{"formula": "rhombohedral BaCuGa2", "sg": "R-3m, #166", "xc": "PBEsol", "electronic density of states near the Fermi level (within about 0.2 eV) [states/eV per atom]": 0.737, "mean Fermi speed [10⁵ m/s]": 4.620, "polycrystalline shear modulus in the Voigt-Reuss-Hill approximation [GPa]": 27.86, "aggregate Young's modulus Y (VRH) [GPa]": 71.01, "elastic stiffness c11 [GPa]": 109.2, "elastic stiffness c12 [GPa]": 37.46}
{"formula": "tetragonal Mo2Nb", "sg": "P4/nmm, #129", "xc": "r2SCAN", "V/N [Å³ per atom]": 16}
{"formula": "ScIr2In", "sg": "P4/mmm", "xc": "PBEsol", "in-plane ρ0 × λ (⊥ c) [10⁻¹⁶ Ω m²]": 33.89, "ρλ product along [001] [10⁻¹⁶ Ω m²]": 20.81}
{"formula": "rhombohedral LaMgNi2", "sg": "R-3m, #166", "xc": "PBEsol", "bulk resistivity at room temperature [μΩ cm]": 27}
{"formula": "TaIrAuNi", "sg": "I-4m2", "xc": "LDA", "electronic density of states near the Fermi level (within about 0.2 eV) [states/eV per atom]": 0.448, "mean Fermi speed [10⁵ m/s]": 4.412}
{"formula": "rhombohedral Au3KNa2Sb2", "sg": "R-3m, #166", "xc": "HSE06", "formation energy per atom [eV atom⁻¹]": -0.5}
{"formula": "orthorhombic ordered Ga0.25Al0.75P0.75Sb0.25", "sg": "Amm2, #38", "xc": "PBEsol", "polycrystalline longitudinal elastic wave velocity vl [km/s]": 6.201, "transverse sound velocity vt of the polycrystalline aggregate [km/s]": 3.486, "Debye temperature derived from elastic moduli [K]": 410.0}
{"formula": "orthorhombic MgRhZn", "sg": "Amm2, #38", "xc": "HSE06", "remark": "without LO-TO splitting", "highest-frequency Γ mode without LO–TO splitting [cm^-1]": 329}
{"formula": "rhombohedral Pd5Sn", "sg": "R32, #155", "case": "keeping the Au5Sn lattice", "xc": "r2SCAN", "electronic density of states near the Fermi level (within about 0.2 eV) [states/eV per atom]": 0.731}
{"formula": "trigonal Al2GaN3", "sg": "P31m, #157", "xc": "HSE06", "calculated direct gap Eg,dir [eV]": 4.754, "experimental value": "Al2GaN3 (alloy, P63mc): band gap = 4.87 eV (film, optical transmittance and reflectance)"}
{"formula": "hexagonal F", "sg": "P63/m, #176", "case": "at 2 GPa", "xc": "HSE06+D3", "calculated band gap [eV]": 6.6}
{"formula": "orthorhombic CSi5", "sg": "Imm2, #44", "xc": "r2SCAN", "formation energy per atom [eV atom⁻¹]": 0.1}
{"formula": "hexagonal Al6Ge2Pt", "sg": "P-62m, #189", "xc": "PBEsol", "remark": "without LO-TO splitting", "highest-frequency Γ mode without LO–TO splitting [cm^-1]": 339}
{"formula": "ZnHf2In3", "sg": "P2/m", "xc": "SevenNet-0 (machine-learned potential)", "remark": "doubtful: it relaxed to a cell whose proportions differ from the given one's by over 8%", "maximum zone-centre vibrational frequency of the computational cell [cm^-1]": 165.9}
{"formula": "orthorhombic ordered Mg0.25Cd0.25Zn0.5S", "sg": "Amm2, #38", "xc": "r2SCAN", "remark": "without LO-TO splitting", "highest-frequency Γ mode without LO–TO splitting [cm^-1]": 348}
{"formula": "cubic ordered Hf0.5Ti0.5Mn2", "sg": "F-43m, #216", "xc": "PBEsol", "V/N [Å³ per atom]": 13}
{"formula": "hexagonal RhRu3", "sg": "P63/mmc, #194", "xc": "HISS+SOC", "calculated band gap [eV]": 0.0}
{"formula": "stannite CdCu2Se4Sn", "sg": "I-42m, #121", "case": "+4.5% [001] uniaxial strain, lateral dimensions fixed", "xc": "r2SCAN", "lowest q = 0 optical phonon frequency ν_opt (minus sign if imaginary) [cm^-1]": 53.01}
{"formula": "SrAgSb", "sg": "P63/mmc", "xc": "HSE06", "remark": "doubtful: it includes the strain energy of another functional's geometry", "formation energy per atom [eV atom⁻¹]": -0.9}
{"formula": "Ba2H2Br3Cl", "sg": "Pm", "xc": "HSE06+BSE", "refractive index n at 589 nm with electron-hole interaction": 1.991}
{"formula": "rhombohedral CsI6Nb", "sg": "R-3m, #166", "xc": "PET-MAD-S 1.6 (machine-learned potential)", "formation energy per atom [eV atom⁻¹]": -1.0}
{"formula": "cubic AuMoNb2", "sg": "Fm-3m, #225", "xc": "r²SCAN+SOC", "calculated band gap [eV]": 0.0}
{"formula": "H5NBr2", "sg": "Imm2", "xc": "r²SCAN+D3(BJ)", "V/N [Å³ per atom]": 16}
{"formula": "cubic AlPtRuZn", "sg": "F-43m, #216", "xc": "HSE06", "elastic stiffness c44 [GPa]": 124.1, "Hill-averaged Poisson ratio": 0.270, "polycrystalline longitudinal elastic wave velocity vl [km/s]": 5.562, "transverse sound velocity vt of the polycrystalline aggregate [km/s]": 3.123, "Debye temperature derived from elastic moduli [K]": 434.1}